Simulation summary

r²SCAN gives La3Sb2Se (space group #164) a resistivity from phonons at 300 K (in the basal plane) of 31.88 μΩ cm, a resistivity from phonons at 300 K (along c) of 41.45 μΩ cm, an electron-phonon coupling constant λ of 0.240 and an electrons' mean free path at 300 K of 8.941 nm.
r²SCAN predicts that PdPtLa2P2 (space group #187) has a resistivity from phonons at 300 K (in the basal plane) of 36.33 μΩ cm, a resistivity from phonons at 300 K (along c) of 153.9 μΩ cm, an electron-phonon coupling constant λ of 0.211 and an electrons' mean free path at 300 K of 8.914 nm.
r²SCAN predicts that ZnAgMgSr (space group #160) has a resistivity from phonons at 300 K (in the basal plane) of 12.16 μΩ cm, a resistivity from phonons at 300 K (along c) of 27.36 μΩ cm, an electron-phonon coupling constant λ of 0.398 and an electrons' mean free path at 300 K of 9.328 nm.
r²SCAN gives SnZr2Mg (space group #139) a resistivity from phonons at 300 K (in the basal plane) of 13.20 μΩ cm, a resistivity from phonons at 300 K (along c) of 58.44 μΩ cm, an electron-phonon coupling constant λ of 0.252 and an electrons' mean free path at 300 K of 10.06 nm.
r²SCAN gives rock-salt LaO (space group Fm-3m) (+1.5% biaxial strain in the (001) plane) (remark: doubtful) a resistivity from phonons at 300 K (in the basal plane) of 43.87 μΩ cm, a resistivity from phonons at 300 K (along c) of 40.39 μΩ cm, an electron-phonon coupling constant λ of 1.429 and an electrons' mean free path at 300 K of 2.250 nm. In the lab, unstrained LaO (Fm-3m) shows an electron–phonon coupling constant of 0.68 (polycrystal, by McMillan's formula, McMillan equation). In the lab, unstrained LaO (NaCl type, Fm-3m) shows a resistivity of 270 μΩ cm (300 K).
GGA-PBEsol predicts that Cu3Sb (space group #194) has a resistivity from phonons at 300 K (in the basal plane) of 18.90 μΩ cm, a resistivity from phonons at 300 K (along c) of 14.26 μΩ cm, an electron-phonon coupling constant λ of 0.372 and an electrons' mean free path at 300 K of 9.105 nm.
r²SCAN gives GaZnAgSr (space group #160) (in the unit cell of SrPdZnGa) a resistivity from phonons at 300 K (in the basal plane) of 19.48 μΩ cm, a resistivity from phonons at 300 K (along c) of 88.62 μΩ cm, an electron-phonon coupling constant λ of 0.590 and an electrons' mean free path at 300 K of 5.903 nm.
GGA-PBEsol gives PtAgCu2 (space group P4mm) (on the lattice of NiAgCu2) (remark: doubtful) a resistivity from phonons at 300 K (in the basal plane) of 2.731 μΩ cm, a resistivity from phonons at 300 K (along c) of 3.178 μΩ cm, an electron-phonon coupling constant λ of 0.139 and an electrons' mean free path at 300 K of 31.60 nm.
GGA-PBEsol gives NiYSi2 (space group #166) a resistivity from phonons at 300 K (in the basal plane) of 12.57 μΩ cm, a resistivity from phonons at 300 K (along c) of 17.52 μΩ cm, an electron-phonon coupling constant λ of 0.259 and an electrons' mean free path at 300 K of 11.36 nm.
r²SCAN predicts that VTa3N2 (space group #156) has a resistivity from phonons at 300 K (in the basal plane) of 28.14 μΩ cm, a resistivity from phonons at 300 K (along c) of 20.62 μΩ cm, an electron-phonon coupling constant λ of 0.597 and an electrons' mean free path at 300 K of 4.466 nm.
GGA-PBEsol predicts that AgAu5 (space group #123) has a resistivity from phonons at 300 K (in the basal plane) of 2.473 μΩ cm, a resistivity from phonons at 300 K (along c) of 3.044 μΩ cm, an electron-phonon coupling constant λ of 0.168 and an electrons' mean free path at 300 K of 34.89 nm.
r²SCAN predicts that TaScC2 (space group #166) has a resistivity from phonons at 300 K (in the basal plane) of 18.28 μΩ cm, a resistivity from phonons at 300 K (along c) of 18.88 μΩ cm, an electron-phonon coupling constant λ of 0.254 and an electrons' mean free path at 300 K of 15.18 nm.
r²SCAN gives Nb2Ti2C3 (space group #139) a resistivity from phonons at 300 K (in the basal plane) of 27.75 μΩ cm, a resistivity from phonons at 300 K (along c) of 46.77 μΩ cm, an electron-phonon coupling constant λ of 0.531 and an electrons' mean free path at 300 K of 3.790 nm.
GGA-PBEsol predicts that Ti2W2Ta (space group #139) (in the unit cell of TaW2Mo2) has a resistivity from phonons at 300 K (in the basal plane) of 28.77 μΩ cm, a resistivity from phonons at 300 K (along c) of 57.30 μΩ cm, an electron-phonon coupling constant λ of 1.112 and an electrons' mean free path at 300 K of 2.227 nm.
r²SCAN predicts that Ti2VC3 (space group P-3m1) has a resistivity from phonons at 300 K (in the basal plane) of 36.47 μΩ cm, a resistivity from phonons at 300 K (along c) of 29.77 μΩ cm, an electron-phonon coupling constant λ of 0.528 and an electrons' mean free path at 300 K of 4.177 nm.
r²SCAN predicts that Al3Rh2Ta (space group #99) has a resistivity from phonons at 300 K (in the basal plane) of 46.27 μΩ cm, a resistivity from phonons at 300 K (along c) of 47.31 μΩ cm, an electron-phonon coupling constant λ of 0.346 and an electrons' mean free path at 300 K of 9.462 nm.
r²SCAN gives ThSi2-type BaGe2 (space group #141) a resistivity from phonons at 300 K (in the basal plane) of 97.70 μΩ cm, a resistivity from phonons at 300 K (along c) of 173.3 μΩ cm, an electron-phonon coupling constant λ of 0.869 and an electrons' mean free path at 300 K of 3.033 nm.
r²SCAN gives Zn3Au2Rh (space group #123) a resistivity from phonons at 300 K (in the basal plane) of 9.097 μΩ cm, a resistivity from phonons at 300 K (along c) of 8.650 μΩ cm, an electron-phonon coupling constant λ of 0.329 and an electrons' mean free path at 300 K of 14.11 nm.
r²SCAN predicts that GaCu2Ti (space group #123) has a resistivity from phonons at 300 K (in the basal plane) of 38.95 μΩ cm, a resistivity from phonons at 300 K (along c) of 16.38 μΩ cm, an electron-phonon coupling constant λ of 0.532 and an electrons' mean free path at 300 K of 3.133 nm.
GGA-PBEsol predicts that Cu3Ni (space group #123) has a resistivity from phonons at 300 K (in the basal plane) of 3.087 μΩ cm, a resistivity from phonons at 300 K (along c) of 2.957 μΩ cm, an electron-phonon coupling constant λ of 0.128 and an electrons' mean free path at 300 K of 25.77 nm. Measurements on Cu0.75Ni0.25 (alloy, Fm-3m) find a resistivity of 30.6 μΩ cm (polycrystal, 293 K, annealed, nominal composition).
GGA-PBEsol gives W3N (space group P6322) (on the lattice of Ti3N) a resistivity from phonons at 300 K (in the basal plane) of 58.81 μΩ cm, a resistivity from phonons at 300 K (along c) of 52.16 μΩ cm, an electron-phonon coupling constant λ of 0.882 and an electrons' mean free path at 300 K of 2.401 nm.
GGA-PBEsol predicts that ZnCo2TiGe2 (space group #164) (in the unit cell of ScCo2ZnGe2) has a resistivity from phonons at 300 K (in the basal plane) of 47.40 μΩ cm, a resistivity from phonons at 300 K (along c) of 46.56 μΩ cm, an electron-phonon coupling constant λ of 0.459 and an electrons' mean free path at 300 K of 3.445 nm.
GGA-PBEsol gives Ga2CuLaAg (space group #119) (in the unit cell of MgLaCuGa2) a resistivity from phonons at 300 K (in the basal plane) of 38.13 μΩ cm, a resistivity from phonons at 300 K (along c) of 32.02 μΩ cm, an electron-phonon coupling constant λ of 0.657 and an electrons' mean free path at 300 K of 4.006 nm.
r²SCAN predicts that MoCuNi2 (space group I4/mmm) has a resistivity from phonons at 300 K (in the basal plane) of 48.37 μΩ cm, a resistivity from phonons at 300 K (along c) of 56.89 μΩ cm, an electron-phonon coupling constant λ of 0.592 and an electrons' mean free path at 300 K of 2.196 nm.